{"formula": "Sn3S2Se2Te2", "sg": "P3m1", "case": "on the lattice of Pt3S2Se2Te2", "xc": "vdW-DF", "density of states within about 0.2 eV of the Fermi level [states/eV per atom]": 0.278}
{"formula": "Ag3TiF7", "sg": "Cm", "xc": "DFT (r2SCAN)", "remark": "doubtful: it includes the strain energy of another functional's geometry", "energy of formation [eV/atom]": -2.3}
{"formula": "C22H24O4", "sg": "P-1", "xc": "rVV10", "remark": "doubtful: the cell isn't fully relaxed", "computed smallest direct gap [eV]": 2.474}
{"formula": "H2CdF4", "sg": "C2/m", "xc": "HSE06+D3(BJ)", "computed band gap [eV]": 6.5}
{"formula": "Y3Sb2Bi", "sg": "P-3m1", "xc": "DFT (PBEsol)", "density of states within about 0.4 eV of the Fermi level [states/eV per atom]": 0.173}
{"formula": "CuPTe3", "sg": "P42/mnm", "case": "biaxially strained by -2.25% in the (001) plane", "xc": "DFT (r2SCAN)", "strain normal to the (001) plane [%]": 2.322}
{"formula": "CaSiCl6", "sg": "Fm-3m", "xc": "hybrid DFT (HSE06)", "computed band gap [eV]": 3.8}
{"formula": "Hf5Fe4Ga", "sg": "P4/mmm", "xc": "PBEsol+DMFT", "largest lasting moment of a d shell in the paramagnet [μB]": 0.485, "largest instantaneous moment of a d shell [μB]": 1.719, "mass enhancement of the quasiparticles": 1.567}
{"formula": "ordered Cd0.125Hg0.125Zn0.75Te", "sg": "Cm", "xc": "Stillinger-Weber (force field)", "bulk modulus [GPa]": 50}
{"formula": "NbMn2Te6", "sg": "C2/m", "xc": "rVV10", "density [g/cm³]": 6.719, "mean distance to the nearest neighbour [Å]": 2.676, "lattice constant a [Å]": 15.07, "lattice constant b [Å]": 3.771, "lattice constant c [Å]": 8.949, "β of the conventional cell [°]": 109.7}
{"formula": "Cs2VCl5Br", "sg": "I4mm", "xc": "MS-B86bl", "remark": "doubtful: it includes the strain energy of another functional's geometry", "energy of formation [eV/atom]": -1.5}
{"formula": "FePdS2", "sg": "P-6m2", "xc": "MACE-MPA-0 (machine-learned potential)", "shear modulus (Hill average) [GPa]": 21.07, "Young's modulus (Hill average) [GPa]": 58.46, "elastic constant C11 [GPa]": 85.76, "elastic constant C12 [GPa]": 65.04, "elastic constant C13 [GPa]": 65.44, "elastic constant C33 [GPa]": 315.8}
{"formula": "Ti2VMo2", "sg": "R-3m", "xc": "DFT (PBEsol)", "energy of formation [eV/atom]": -0.1}
{"formula": "BaAl2TiO6", "sg": "R-3", "case": "R-3-type order, 33% pairs of dissimilar atoms", "xc": "DFT (r2SCAN)", "energy of formation [eV/atom]": -3.3}
{"formula": "MnSi", "sg": "Pm-3m", "xc": "DFT (r2SCAN)", "volume [Å³/atom]": 11, "experiment": "MnSi (P213): volume = 11.82 Å³/atom (diffraction)"}
{"formula": "PbSnS3", "sg": "Pm-3m", "case": "under 12 GPa", "xc": "DFT (PBEsol)", "bulk modulus [GPa]": 115}
{"formula": "IrPtNi4Si6", "sg": "Pmm2", "xc": "optB86b-vdW", "computed band gap [eV]": 0.0}
{"formula": "LaPt4CuGa2", "sg": "C2/m", "case": "+1.5% biaxial strain in the (001) plane, other dimensions held", "xc": "DFT (r2SCAN)", "mean distance to the nearest neighbour [Å]": 2.641, "shortest distance from La to its first shell of neighbours [Å]": 3.158, "longest distance from La to its first shell of neighbours [Å]": 3.160}
{"formula": "Nb3InN", "sg": "Cmcm", "xc": "DFT (PBEsol)", "lowest optical phonon at the zone centre (negative if imaginary) [cm⁻¹]": 95.78}
{"formula": "Pb3Fe2O4Cl2", "sg": "I4/mmm", "xc": "DFT (PBEsol)", "volume [Å³/atom]": 16}
{"formula": "Sr2ZrPbO6", "sg": "Pmma", "xc": "hybrid DFT (HSE06)", "density [g/cm³]": 6.674, "mean distance to the nearest neighbour [Å]": 2.176, "lattice constant a [Å]": 8.230, "lattice constant b [Å]": 5.862, "lattice constant c [Å]": 5.875}
{"formula": "ordered Hg0.8Cd0.2Se0.4Te0.6", "sg": "R3m", "xc": "MACE-MPA-0 (machine-learned potential)", "elastic constant C44 [GPa]": 11.83, "Poisson's ratio (Hill average)": 0.334, "longitudinal speed of sound in a polycrystal [km/s]": 2.816, "transverse speed of sound in a polycrystal [km/s]": 1.406, "elastic Debye temperature [K]": 144.3}
{"formula": "β-cristobalite silica", "sg": "I-42d", "case": "biaxially strained by +2.4% in the (100) plane", "xc": "BKS (force field)", "volume [Å³/atom]": 17, "experiment": "unstrained SiO2 (P3221): volume = 12.56 Å³/atom (diffraction)"}
{"formula": "Ni6CuAgGa4", "sg": "I4/mmm", "case": "+3% biaxial strain in the (100) plane", "xc": "r2SCAN+rVV10", "density of states within about 0.4 eV of the Fermi level [states/eV per atom]": 0.493}
{"formula": "Sc2CF2", "sg": "P-3m1", "xc": "rVV10", "volume [Å³/atom]": 13}
{"formula": "Cs2SrF4", "sg": "I4/mmm", "xc": "mBEEF", "mean electron mass [m_e]": 0.53}
{"formula": "Ti2Au2AlTl", "sg": "P-4m2", "xc": "hybrid DFT (HSE06)", "computed smallest direct gap [eV]": 0.836, "shear modulus (Hill average) [GPa]": 49.77, "Young's modulus (Hill average) [GPa]": 131.7, "elastic constant C11 [GPa]": 202.4, "elastic constant C12 [GPa]": 70.15, "elastic constant C13 [GPa]": 101.0}
{"formula": "NaLiRaSnSe4", "sg": "I-4", "case": "-2.4% biaxial strain in the (001) plane", "xc": "DFT (PBEsol)", "onset of strong absorption (10 per μm) [eV]": 2.514, "reflectance at 589 nm [%]": 26.13, "refractive index at 589 nm": 3.091, "extinction coefficient at 589 nm": 0.043, "refractive index at 193 nm": 1.745, "extinction coefficient at 193 nm": 2.104}
{"formula": "IrIn2", "sg": "Fddd", "case": "biaxially strained by -3% in the (001) plane", "xc": "DFT (PBEsol)", "volume [Å³/atom]": 19}
{"formula": "Al3In3Sb4As2", "sg": "P3m1", "xc": "SG4", "energy of formation [eV/atom]": -0.1}
{"formula": "magnesium metasilicate ilmenite", "xc": "B3LYP", "computed smallest direct gap [eV]": 8.728, "median energy of the optical transitions [eV]": 15.96, "experiment": "MgSiO3 (enstatite, Pbca): band gap = 8.8 eV (300 K, normal-incidence specular reflectance)"}
{"formula": "beta-krypton difluoride", "xc": "r2SCAN+D3(BJ)", "remark": "doubtful", "mean electron mass [m_e]": 1.19}